Calculated properties

triclinic GeSiS3O in P1 / GGA-PBE / V/N: 22.2 Å^3/atom
orthorhombic Ti3HfSi4 in Pmmm / GGA-PBEsol / V/N: 14.9 Å^3/atom
trigonal ZrTi2CN2 in P3m1 / GGA-PBEsol / V/N: 10.4 Å^3/atom
Cs2SiF6 in Fm-3m / LAK / V/N: 19.0 Å^3/atom; vs experimental value: volume = 19.52 Å³/atom (diffraction)
LaB6 in Pm-3m / DFT-LDA / V/N: 9.9 Å^3/atom; vs experimental value: volume = 10.26 Å³/atom (diffraction)
rhombohedral In5P3As2 in R3m / PET-MAD-S 1.6+D3(BJ) (machine-learned potential) / V/N: 26.4 Å^3/atom
α-quartz GeO2 in P3221 / rigid-ion Morse (force field) / V/N: 16.6 Å^3/atom; vs experimental value: volume = 13.54 Å³/atom (298 K, diffraction)
Sb4S3Te3 in C2/m / GGA-PBE / V/N: 30.6 Å^3/atom
Ta3Zr2NbN3 in Cm / r²SCAN / V/N: 14.1 Å^3/atom
RbO3 in I4/mcm / GGA-PBE / V/N: 20.0 Å^3/atom
monoclinic MoW2C3 in Cm / SevenNet-l3i5 (machine-learned potential) / V/N: 10.6 Å^3/atom
cubic Si3Ge5 in P-43m / DFT-LDA / V/N: 21.2 Å^3/atom
monoclinic Hg2Cd5Mg3S2Se8 in Pm / PET-OMAD-S (machine-learned potential) / V/N: 26.9 Å^3/atom
orthorhombic Sn8CuAu in C222 / MACE-MPA-0 (machine-learned potential) / V/N: 25.4 Å^3/atom
PbSnCl6 in C2 / optB88-vdW / V/N: 30.6 Å^3/atom
cubic In4AsP3 in P-43m / r²SCAN / V/N: 26.4 Å^3/atom
CdI2-type H2ZnO2 / r2SCAN+D3(BJ) / V/N: 7.9 Å^3/atom; vs experimental value: H2ZnO2 (P212121): volume = 10.72 Å³/atom (298 K, diffraction)
tetragonal calcium molybdate in I41/a / PET-OMat-S (machine-learned potential) / V/N: 13.4 Å^3/atom; vs experimental value: volume = 12.98 Å³/atom (diffraction)
tetragonal NiCo3Ta8 in P422 / EAM (force field) / V/N: 15.7 Å^3/atom
Cd6Zn3HgSe2Te8 in C2 / Stillinger-Weber (force field) / V/N: 30.9 Å^3/atom
tetragonal ZnPdMg2 in P4/mmm / PET-OMAD-S (machine-learned potential) / V/N: 16.3 Å^3/atom
cubic In4SbAs3 in P-43m / PET-MAD-S 1.6 (machine-learned potential) / V/N: 30.0 Å^3/atom
monoclinic In2Sc3YP6 in C2/m / MACE-MPA-0 (machine-learned potential) / V/N: 20.5 Å^3/atom
monoclinic AlGaSbAs in Cm / GGA-PBE / V/N: 26.7 Å^3/atom